First-principles data

According to vdW-DF-cx, Tl2CeP2S7 (space group P21/c, no. 14) has a lattice constant a of 9.093 Å, a lattice constant b of 6.675 Å, a lattice constant c of 20.340 Å and a cell angle β of 107.64 degrees. According to rev-vdW-DF2, MnSn2 (space group I4/mcm) has a lattice constant a of 6.616 Å and a lattice constant c of 5.391 Å. In the lab, it shows a = 6.65, c = 5.43 Å (CuAl2 type (C16)). According to PBEsol, B2 MgAg has a lattice constant a of 3.283 Å. Experimentally, it has a = 3.311 Å (diffraction). According to PBE+D3, BiMnO3 (space group C2/c) has a lattice constant a of 9.562 Å, a lattice constant b of 5.537 Å, a lattice constant c of 9.702 Å and a cell angle β of 108.78 degrees. In experiments on it, a = 9.552, b = 5.627, c = 9.878 Å (single crystal, 300 K, single-crystal X-ray diffraction, on the paper's own axes). At the LDA level, Li2TiGeO5 (space group P4/nmm) shows a lattice constant a of 6.572 Å and a lattice constant c of 4.270 Å. Experimentally, it has a = 6.611, c = 4.437 Å (X-ray powder diffraction). According to BLYP, IrGe (space group Pnma, no. 62) has a lattice constant a of 5.649 Å, a lattice constant b of 3.770 Å and a lattice constant c of 6.471 Å. In experiments on IrGe (Pnma), a = 5.611, b = 3.49, c = 6.281 Å (diffraction, on the paper's own axes). According to vdW-DF2, Nd3Ni13B2 (space group P6/mmm, no. 191) has a lattice constant a of 5.173 Å and a lattice constant c of 11.210 Å. In the lab, it shows a = 5.023 Å (298 K). According to r2SCAN+D3, NdN (space group Fm-3m, no. 225) has a lattice constant a of 5.139 Å. In the lab, it shows a = 5.15 Å (NaCl type).